ordered Ge0.25Si0.75 [P2/m]
functional: optB88-vdW
calculated minimum direct band gap: 0.698 eV

NaYOsH6 [F-43m]
functional: DD-RSH-CAM
calculated minimum direct band gap: 5.052 eV

RaAlInTe4 [I222], -2.4% uniaxial strain along [100]
functional: HSE
calculated minimum direct band gap: 2.251 eV
strain-induced change in total energy: 3.166 meV/atom
σ (uniaxial, tension positive): -1.094 GPa

BaAu2SiTe3Se [P1], under uniaxial strain of -1.6% in the [100] direction
functional: evGW0@r2SCAN
calculated minimum direct band gap: 1.592 eV

Hf2SnS3Se3 [P3m1], (0001) biaxial strain, ε = -3%
functional: HSE06+D3(BJ)
calculated minimum direct band gap: 1.697 eV
strain-induced change in total energy: 23.05 meV/atom
average in-plane stress (σxx + σyy)/2 (tensile > 0): -5.626 GPa

wolframite-type ScNbO4 [P2/c], on the lattice of InNbO4
functional: vdW-DF
calculated minimum direct band gap: 3.391 eV
lab value: unstrained ScNbO4 (monoclinic wolframite-type, P2/c): band gap 4.8 eV (powder, UV-vis diffuse reflectance)

In2O3 [C2/m]
functional: HSE
calculated minimum direct band gap: 2.594 eV
lab value: In2O3 (cubic, Ia-3): band gap 2.8 eV

PdSe2I6 [P-1], at a pressure of 4 GPa
functional: HSE06+D3
calculated minimum direct band gap: 1.226 eV

ScCa2BiO6 [R3], +2.25% shear, axes [0001] and [11-20]
functional: HSE
calculated minimum direct band gap: 3.941 eV

Ca2Ga2S5 [P-3m1]
functional: HSE06+D3
calculated minimum direct band gap: 1.773 eV

kesterite-type CZTSe
functional: HISS+SOC
calculated minimum direct band gap: 1.087 eV
lab value: band gap 1.05 eV (kesterite, direct, at zone centre, diffuse reflectance and transmission)

lithium hexafluorotitanate [P-31m]
functional: GW (G0W0 from HSE06)
calculated minimum direct band gap: 9.665 eV

Ca4PbTe5 [I4/mmm], at a pressure of 2 GPa
functional: r2SCAN+SOC
calculated minimum direct band gap: 0.817 eV

Ra3BaO4 [Cmmm], on the lattice of Ra3SrO4
functional: optPBE-vdW
calculated minimum direct band gap: 1.882 eV

cesium niobate [R3m]
functional: HSE
calculated minimum direct band gap: 4.690 eV

YLuO3 [Pnma]
functional: TASK
calculated minimum direct band gap: 6.353 eV

CaMg5Sb4 [P-3m1]
functional: mBEEF
calculated minimum direct band gap: 1.680 eV

GaGeIO6 [P312]
functional: evGW0@r2SCAN
calculated minimum direct band gap: 3.200 eV

Cs2KSc3Te6 [C2/m]
functional: LDA (VWN)
calculated minimum direct band gap: 1.208 eV

HgIn4P4Se [R3m]
functional: HSE
calculated minimum direct band gap: 1.029 eV
directional harmonic mean hole mass ⟨1/mh*⟩⁻¹: 0.192 m₀

ordered Ga0.75Al0.25N [R3m]
functional: HSE
calculated minimum direct band gap: 3.441 eV
lab value: Ga0.75Al0.25N (alloy, P63mc): band gap 3.95 eV (film, 106 nm, 300 K, spectroscopic ellipsometry)

gallium arsenate [I41/amd]
functional: HSE
calculated minimum direct band gap: 3.733 eV

NaAlSiSe4 [I-4], keeping the AgAlSiSe4 lattice
functional: HSE12
calculated minimum direct band gap: 4.194 eV

magnesium metavanadate [C2/m]
functional: HSE
calculated minimum direct band gap: 4.464 eV